DFT results

MgBa$_2$S$_2$BrCl (I4mm) was studied in DFT-PBEsol, where its hole mass (harmonic mean over directions) equals 0.803 m_e, its shear modulus (Hill average) equals 17.59 GPa, its Young's modulus (Hill average) equals 46.08 GPa, its highest zone-centre vibration of the computed cell equals 379.4 cm⁻¹, its energy of mixing from Ba2MgS2Br2 and Ba2MgS2Cl2 in the I4/mmm structure equals 1.468 meV/atom and its Poisson's ratio (Hill average) equals 0.309. ZnFe$_6$Ge (P4/mmm) was studied in DFT-PBEsol, where its volume equals 11.6 Å³ per atom. Li2AlInSe4 (I-4) was studied in PET-OMAD-S (machine-learned potential) (remark: without LO-TO splitting), where its highest zone-center phonon frequency equals 363 cm⁻¹. Within DFT-HSE06, BiScBa$_2$O$_6$ (R$\bar{3}$) (+2% biaxial strain in the (0001) plane) is found to have a theoretical smallest direct gap of 3.382 eV. stannite SnCdAg$_2$S$_4$ (on the lattice of Ag2ZnSnS4) was studied in DFT (LDA), where its theoretical band gap equals 0.19 eV. Within DFT-HSE06, WSrBa$_2$O$_6$ (Fm$\bar{3}$m) (on the lattice of Ba2CaWO6) is found to have a theoretical smallest direct gap of 4.471 eV. Pd$_2$GeSi (P4mm) was studied in rSCAN (remark: doubtful: it includes the strain energy of another functional's geometry), where its formation energy equals -0.37 eV per atom. Within vdW-DF-C09, Zn$_2$CdSTe$_2$ (I$\bar{4}$m2) (+3% uniaxial strain along [001]) is found to have a volume of 26.7 Å³ per atom. Zn$_3$Mg$_4$O$_7$ (I4/mmm) was studied in PET-OMat-S (machine-learned potential), where its elastic constant C44 equals 106.2 GPa, its Poisson's ratio (Hill average) equals 0.267, its longitudinal speed of sound in a polycrystal equals 7.484 km/s, its transverse speed of sound in a polycrystal equals 4.222 km/s and its elastic Debye temperature equals 651.2 K. Within DFT-HSE06, Fr$_2$PI$_4$Br (I4mm) is found to have a highest zone-centre vibration of the computed cell of 377.5 cm⁻¹ and an energy of mixing from Fr2PBr5 and Fr2PI5 in the I4mm structure of -0.261 meV/atom. V$_2$Ca$_2$O$_7$ (P$\bar{1}$) (+1% biaxial strain in the (001) plane) was studied in DFT-PBEsol, where its energy relative to the unstrained cell equals 1.339 meV/atom and its mean in-plane stress, positive in tension equals 1.627 GPa. Within DFT-r2SCAN, alpha-PbO2-type MgH$_2$ (started as Pbcn) is found to have a volume of 9.8 Å³ per atom. In the lab, MgH2 (P42/mnm) shows a volume of 10.27 Å³/atom (diffraction). Within DFT-r2SCAN, Zn$_6$CdTe$_7$ (R3m) is found to have a lowest optical phonon at the zone centre (negative if imaginary) of 21.67 cm⁻¹, a mean electronic relative permittivity of 7.852 and a long-wavelength refractive index (mean over directions) of 2.802. Within DFT-PBEsol, trigonal BaSi2 (P-3m1) is found to have a volume of 24.5 Å³ per atom. Measurements on it find a volume of 25.20 Å³/atom (diffraction). Within DFT-PBEsol, SrLi2GeS2Se2 (C2) is found to have a lowest optical phonon at the zone centre (negative if imaginary) of 81.16 cm⁻¹. GaInP$_2$ (Cmmm) (at 3 GPa) was studied in DFT-r2SCAN, where its longest distance from In to its first shell of neighbours equals 2.554 Å and its change in volume equals -3.853 %. Within EAM (force field), CuPd$_3$ (P6$_3$/mmc) (remark: without LO-TO splitting) is found to have a highest zone-center phonon frequency of 220 cm⁻¹. Within DFT-PBEsol, ScPd2Cu (P4/mmm) is found to have a volume of 14.6 Å³ per atom. TiWRu4Al2 (P4/mmm) was studied in DFT-PBEsol, where its volume equals 13.8 Å³ per atom. Ti$_3$W$_2$Ta$_4$ (P$\bar{3}$m1) was studied in DFT-r2SCAN, where its density equals 13.33 g/cm³, its mean distance to the nearest neighbour equals 2.755 Å, its lattice constant a equals 4.593 Å, its lattice constant c equals 8.421 Å and its mean distance from the Ti site to its first shell of neighbours equals 2.960 Å. Within DFT-PBEsol, SrCaAl2 (Amm2) is found to have a bulk modulus of 31 GPa. Within r2SCAN+SOC, Sn$_4$Cu$_2$In (R$\bar{3}$m) (+2% biaxial strain in the (11-20) plane) is found to have a volume of 23.4 Å³ per atom. Within DFT-PBEsol, GaIn$_2$N$_3$ (P$\bar{3}$m1) (-0.75% uniaxial strain along [0001]) is found to have a lowest optical phonon at the zone centre (negative if imaginary) of 107.3 cm⁻¹, a mean lattice thermal conductivity at 300 K of 3.934 W/(m K), a lattice thermal conductivity across the c axis at 300 K of 3.816 W/(m K), a lattice thermal conductivity along the c axis at 300 K of 4.168 W/(m K) and a mean lattice thermal conductivity at 300 K with a single isotope of each element of 3.938 W/(m K). VMoN$_2$ (P$\bar{6}$) was studied in PET-MAD-S 1.6 (machine-learned potential), where its volume equals 9.3 Å³ per atom. Si3CGe2 (I-4m2) (-3.6% uniaxial strain along [110]) was studied in DFT-HSE06, where its energy relative to the unstrained cell equals 10.40 meV/atom and its uniaxial stress, positive in tension equals -5.277 GPa. InAlPBi (P$\bar{4}$m2) was studied in DFT-r2SCAN, where its shear modulus (Hill average) equals 27.10 GPa, its Young's modulus (Hill average) equals 69.81 GPa, its elastic constant C11 equals 95.29 GPa, its elastic constant C12 equals 28.94 GPa, its elastic constant C13 equals 41.03 GPa and its elastic constant C33 equals 81.81 GPa. Within DFT-r2SCAN, VMo7 (P4/mmm) is found to have a resistivity at 300 K of 6.5 μΩ cm. L12 Al$_3$Ta was studied in DFT-r2SCAN, where its volume equals 15.7 Å³ per atom. Experimentally, Al3Ta (I4/mmm) has a volume of 15.75 Å³/atom (293 K, diffraction). Pd$_2$YLa (P4/mmm) was studied in PET-OMat-S (machine-learned potential), where its lowest optical phonon at the zone centre (negative if imaginary) equals 50.12 cm⁻¹. Within DFT-r2SCAN, BiIn (P4/nmm) (+2.4% biaxial strain in the (001) plane, other dimensions held) (remark: doubtful: it relaxed to a cell whose proportions differ from the given one's by over 8%) is found to have a lowest optical phonon at the zone centre (negative if imaginary) of 37.45 cm⁻¹. AgBaP (P6$_3$/mmc) was studied in DFT-r2SCAN, where its elastic constant C33 equals 81.81 GPa, its elastic constant C44 equals 31.97 GPa, its Poisson's ratio (Hill average) equals 0.237, its longitudinal speed of sound in a polycrystal equals 4.218 km/s, its transverse speed of sound in a polycrystal equals 2.476 km/s and its elastic Debye temperature equals 275.4 K. marcasite-type RuSb$_2$ was studied in DFT-PBEsol, where its volume equals 21.0 Å³ per atom. Experimentally, it has a volume of 21.05 Å³/atom (diffraction).